{"formula": "Ti₅Nb", "sg": "P6/mmm, hexagonal", "xc": "LDA", "average DOS within approximately ±0.2 eV of the Fermi level [states/eV per atom]": 1.245}
{"formula": "ScAg₄Sn", "sg": "F4̄3m, cubic", "xc": "LDA", "average DOS within approximately ±0.2 eV of the Fermi level [states/eV per atom]": 0.667}
{"formula": "L10 CoPt", "case": "+1.12% shear strain between [100] and [001]", "xc": "r²SCAN", "average DOS within approximately ±0.2 eV of the Fermi level [states/eV per atom]": 0.755, "⟨vF⟩ [10⁵ m/s]": 4.514, "spin polarization near EF [%]": -60.67, "largest on-site spin moment [μ_B]": 2.166, "E_strain [meV/atom]": 0.679, "shear stress τ [GPa]": 1.419, "expt.": "CoPt (P4/mmm): ordered moment 1.7 μB (for Co, on a powder)"}
{"formula": "ordered Zr₀.₅Ti₀.₅Pd", "sg": "P4/mmm, tetragonal", "xc": "LAK", "average DOS within approximately ±0.2 eV of the Fermi level [states/eV per atom]": 0.819, "⟨vF⟩ [10⁵ m/s]": 4.076}
{"formula": "PtPdSi2", "sg": "P21/m", "case": "+3.6% biaxial strain in the (010) plane, other dimensions held", "xc": "AM05", "average DOS within approximately ±0.2 eV of the Fermi level [states/eV per atom]": 0.282}
{"formula": "Sr6Pt2Au", "sg": "P-31m", "case": "+2.4% biaxial strain in the (0001) plane", "xc": "optB88-vdW", "remark": "doubtful: the k-mesh, or the interpolation on it, may be too coarse", "average DOS within approximately ±0.2 eV of the Fermi level [states/eV per atom]": 0.514}
{"formula": "ZrFe₅B₂", "sg": "Immm, orthorhombic", "case": "no spin", "xc": "HISS", "average DOS within approximately ±0.2 eV of the Fermi level [states/eV per atom]": 0.236}
{"formula": "Fe₃Ni", "sg": "P2/m, monoclinic", "xc": "LDA (VWN)", "average DOS within approximately ±0.2 eV of the Fermi level [states/eV per atom]": 1.163, "⟨vF⟩ [10⁵ m/s]": 2.516, "spin polarization near EF [%]": -29.12, "largest on-site spin moment [μ_B]": 2.402}
{"formula": "Y2Ni2CGe2", "sg": "C2/m", "xc": "vdW-DF2", "average DOS within approximately ±0.2 eV of the Fermi level [states/eV per atom]": 0.657}
{"formula": "BaPb₂", "sg": "P6/mmm, hexagonal", "xc": "PBEsol", "average DOS within approximately ±0.2 eV of the Fermi level [states/eV per atom]": 0.624, "⟨vF⟩ [10⁵ m/s]": 5.748}
{"formula": "HfVSb", "sg": "I4/mmm, tetragonal", "xc": "BEEF-vdW", "average DOS within approximately ±0.2 eV of the Fermi level [states/eV per atom]": 0.578}
{"formula": "MnAgCuAl", "sg": "F4̄3m, cubic", "case": "-2% biaxial strain in the (001) plane", "xc": "r²SCAN", "average DOS within approximately ±0.2 eV of the Fermi level [states/eV per atom]": 0.336, "⟨vF⟩ [10⁵ m/s]": 8.242, "spin polarization near EF [%]": -21.17, "largest on-site spin moment [μ_B]": 3.877, "E_strain [meV/atom]": 0.483, "average in-plane stress (σxx + σyy)/2 (tensile > 0) [GPa]": -0.356}
{"formula": "HfV₂NiSi₂", "sg": "R3̄m, rhombohedral", "case": "on the lattice of TiV2NiSi2", "xc": "r²SCAN", "average DOS within approximately ±0.2 eV of the Fermi level [states/eV per atom]": 0.767}
{"formula": "Mo3Co2Ni", "sg": "P-6m2", "xc": "HSE06", "average DOS within approximately ±0.2 eV of the Fermi level [states/eV per atom]": 0.579, "spin polarization near EF [%]": 12.40, "largest on-site spin moment [μ_B]": 1.943}
{"formula": "WGe2", "sg": "I4/mmm", "case": "+3.6% biaxial strain in the (001) plane", "xc": "WC", "average DOS within approximately ±0.2 eV of the Fermi level [states/eV per atom]": 0.269, "⟨vF⟩ [10⁵ m/s]": 4.011, "E_strain [meV/atom]": 44.88, "average in-plane stress (σxx + σyy)/2 (tensile > 0) [GPa]": 12.98}
{"formula": "CoPtNiSi₃", "sg": "Pmm2, orthorhombic", "case": "+0.5% biaxial strain in the (100) plane", "xc": "TPSS", "average DOS within approximately ±0.2 eV of the Fermi level [states/eV per atom]": 0.540}